compound & symmetry & system & expt. & method & remark & vacuum work function [eV] \\
\hline
B2 C1 Ni2 Y1(100) & No. 139 & 3.5 Å film & - & PBE & - & 4.0 \\
δ1-MoN(11$\bar{2}$0) & - & 5.7 Å film & MoN (phase not stated): work function 5.33 eV (capacitor top electrode material) & PBEsol & - & 4.4 \\
Ge2 Ni1 Pt1(010) & No. 14 & 14.8 Å film & - & PBE & - & 4.7 \\
bcc Fe & Im-3m & (111) surface, 6.6 Å film & work function 4.81 eV (bcc, single crystal, (111) face, photoemission) & PBEsol & - & 4.0 \\
L12 Au$_3$Cu(111) & - & 11.5 Å film & - & PBE & doubtful: the k-mesh, or the interpolation on it, may be too coarse & 5.2 \\
Hf1 Se4 W1 & No. 8 & free-standing 2D crystal, 2 layers & - & r²SCAN+rVV10 & - & 5.8 \\
Fe1 Pd1(11$\bar{2}$0) & No. 166 & 6.8 Å film & - & PBEsol & - & 4.2 \\
rock-salt LaSb(110) & - & 11.4 Å film & - & PBEsol & - & 3.6 \\
NbWS4 & - & neutral W-on-Nb antisite in a sheet, 36-atom cell & - & r²SCAN & - & 6.0 \\
Ni3Al4 & C2/m & (001) surface, 9.0 Å film & - & PBEsol & - & 4.5 \\
Co1 Cr1 Ir1 Pb1(110) & No. 216 & 6.7 Å film & - & PBE & doubtful & 4.1 \\
B33 ZrNi(010) & No. 63 & 10.0 Å film & - & LDA & - & 3.9 \\
L12 ScIn3 & Pm-3m & (111) surface, 7.7 Å film & - & PBEsol & - & 4.1 \\
zinc-blende HfC & F-43m & (110) surface, 5.3 Å film & HfC (Fm-3m): work function 3.47 eV (298 K) & PBE & - & 3.4 \\
As1 P1 Ta2(100) & No. 44 & 5.0 Å film & - & PBEsol & - & 4.7 \\
Co1 Ga2(001) & No. 123 & 22.8 Å film & - & r²SCAN & - & 4.3 \\
WC-type NbN(11$\bar{2}$0) & - & 8.8 Å film & NbN (phase not stated): work function 3.92 eV & optB88-vdW & - & 4.4 \\
ZrSi2-type HfSi$_2$(001) & - & 7.3 Å film & HfSi2 (Cmcm): work function 4.51 eV (298 K) & PBE & - & 4.3 \\
NbP & I41md & (110) surface, 7.0 Å film & - & PBE & - & 3.9 \\
Pt2GeSi & Pmn21 & (100) surface, 3.6 Å film & - & PBEsol & - & 4.9 \\
Hf1 Sn1(11$\bar{2}$0) & No. 166 & 9.6 Å film & - & PBE & - & 3.6 \\
Co & Fm-3m & (001) surface, 8.7 Å film & Co (fcc, Fm-3m): work function 5 eV & PBEsol & - & 4.8 \\
D023 ZrAl3 & I4/mmm & (100) surface, 4.0 Å film & ZrAl3 (phase not stated): work function 3.31 eV (1400 K, approximate) & PBEsol & - & 4.0 \\
In3 Ni2(10$\bar{1}$0) & No. 164 & 11.5 Å film & - & PBE+D2 & - & 4.3 \\
K & - & (111)-oriented film, about 12 Å thick, with Cs for the outermost K & - & LDA & - & 2.0 \\
Ag2CuSn & Pmn21 & (100) surface, 9.2 Å film & - & LDA & - & 4.8 \\
Ge1 Ni1 Pd1 Si1(010) & No. 26 & 11.9 Å film & - & r²SCAN & - & 4.3 \\
Al1 Co2 Ga1 & - & (110)-oriented film, about 8 Å thick, with Zn for the outermost Al & - & PBE & - & 4.8 \\
As1 Bi1(100) & No. 12 & 10.8 Å film & - & PBE & - & 4.2 \\
WTe2 & Pmn21 & sheet, 2 layers & WTe2 (Pmn21): work function 4.9 eV ((001) face, laser ARPES) & PBE+D3(BJ) & doubtful: the result may have an error that comes from the set-up or the analysis & 4.4 \\
Al2 Sc1 V1(110) & No. 47 & 4.6 Å film & - & PBEsol & - & 3.9 \\
TiPdSi2 & P21/m & (010) surface, 7.0 Å film & - & WC & - & 4.4 \\